FeRuBi2O6 (space group Pmm2, no. 25), -0.5% isotropic strain within the (100) plane by rev-vdW-DF2 (remark: doubtful) -> volume 13.3 Å³/atom
L11 CuNi by LDA -> mean Fermi velocity 3.675 10⁵ m/s
Ta2HfSi6 (space group C222, no. 21), +1.6% isotropic strain within the (010) plane by PET-OMat-S (machine-learned potential) -> volume 15.6 Å³/atom
ordered LiZnP0.5As0.5 (space group R3m, no. 160), +1.2% isotropic strain within the (0001) plane by HSE06@PBE -> theoretical smallest direct gap 1.621 eV
Co2Fe3Ti (space group Cmmm, no. 65), -2% isotropic strain within the (010) plane by EAM (force field) -> energy relative to the unstrained cell 10.38 meV/atom, mean in-plane stress, positive in tension -7.189 GPa
platinum(IV) sulfide (PtS2) (space group P-3m1, no. 164), biaxially strained by +2% in the (0001) plane, cell otherwise fixed by rVV10 (remark: without LO-TO splitting) -> top optical phonon 304 cm-1; vs experiment: PtS2 (P-3m1): highest zone-centre phonon 343 cm⁻¹ (film, Raman)
PdAuSn8 (space group C222) by r²SCAN -> energy of formation -0.06 eV/atom
Al2Ga (space group I4/mmm, no. 139), P = 7.5 GPa by PBEsol -> density of states within about 0.2 eV of the Fermi level 0.363 states/eV per atom
TlCsAs2F12 (space group P-1, no. 2), -1.2% isotropic strain within the (001) plane by PBEsol -> energy relative to the unstrained cell 0.327 meV/atom, mean in-plane stress, positive in tension -0.268 GPa
CuRhCs4C4 (space group P-3m1, no. 164) by PET-OMat-S (machine-learned potential) -> elastic constant C44 3.86 GPa
AlB3N4 (space group Imm2, no. 44) by HSE06@PBE -> theoretical smallest direct gap 4.592 eV
Sr2CaHf2O7 (space group I4mm) by PBE+U -> theoretical band gap 3.71 eV
Mn2PCl (space group P4mm) by rev-vdW-DF2 -> density 3.829 g/cm³, mean distance to the nearest neighbour 2.353 Å, lattice constant a 3.856 Å, lattice constant c 5.141 Å, mean distance from the P site to its 4 nearest neighbours 2.336 Å
InCdScO4 (space group Imma, no. 74), -3% axial strain in the [100] direction by PBE -> longest distance from In to its first shell of neighbours 2.241 Å, mean transverse strain 0.919 %
MgNaAs (space group P4/nmm, no. 129), -2.25% isotropic strain within the (001) plane by PBE0 -> theoretical smallest direct gap 2.516 eV
Pb2ZrTiO6 (space group Pmm2) by LDA -> energy of formation -2.65 eV/atom
ScB3N4 (space group Imm2, no. 44), in the unit cell of AlB3N4 by PBE+D3(BJ) -> mean distance to the nearest neighbour 1.489 Å, mean distance from the Sc site to its 3 nearest neighbours 1.758 Å
NbW2MoS8 (space group Pmm2), -2% biaxial strain in the (010) plane by PBE+D3(BJ) (remark: doubtful) -> density of states within about 0.4 eV of the Fermi level 0.238 states/eV per atom
ordered In0.6Ga0.2Al0.2N (space group R3m, no. 160) by PET-OMat-S (machine-learned potential) (remark: without LO-TO splitting) -> top optical phonon 736 cm-1
YSc2InN4 (space group P1) by LDA -> theoretical smallest direct gap 0.628 eV
14H-silicon carbide (space group P3m1, no. 156) by PET-OMAD-S (machine-learned potential) -> volume 10.3 Å³/atom; vs experiment: volume 10.35 Å³/atom (diffraction)
ordered Mg0.25Zn0.25Cd0.5O (space group Cmc21, no. 36) by r²SCAN -> longest distance from O to its first shell of neighbours 2.236 Å
InBiSe (space group P3m1), +0.8% biaxial strain in the (0001) plane by PBE+D3(BJ) -> density of states within about 0.4 eV of the Fermi level 0.537 states/eV per atom
ordered Sn0.5Si4.5C (space group Cm, no. 8) by PET-OMat-S (machine-learned potential) (remark: without LO-TO splitting) -> top optical phonon 711 cm-1
Sc2AlBiO6 (space group R3) by PBE -> hole mass (harmonic mean over directions) 2.721 m_e
ReNbS3Te (space group P3m1, no. 156) by PBE+D3(BJ) -> density 7.082 g/cm³, mean distance to the nearest neighbour 2.480 Å, lattice constant a 3.347 Å, lattice constant c 12.15 Å, mean distance from the Nb site to its 3 nearest neighbours 2.438 Å
HgMg5Se5Te (space group P3m1, no. 156) by PBEsol -> volume 27.8 Å³/atom
ZnGa2S4 (space group P1) by PBE0 (remark: doubtful: it includes the strain energy of another functional's geometry) -> energy relative to the I-4 order 22.09 meV/atom
ordered PbS0.5Te0.25Se0.25 (space group Pm, no. 6) by r²SCAN -> hole mass (harmonic mean over directions) 0.230 m_e
AgZnPt2 (space group P4/mmm, no. 123), -3% isotropic strain within the (001) plane by MACE-MPA-0 (machine-learned potential) -> lowest optical phonon at the zone centre (negative if imaginary) 88.79 cm⁻¹
MoHfN (space group P3m1, no. 156), in the unit cell of HfMoC by r²SCAN -> theoretical band gap 0.00 eV
GaBP2 (space group P3m1, no. 156) by PBEsol (remark: without LO-TO splitting) -> top optical phonon 707 cm-1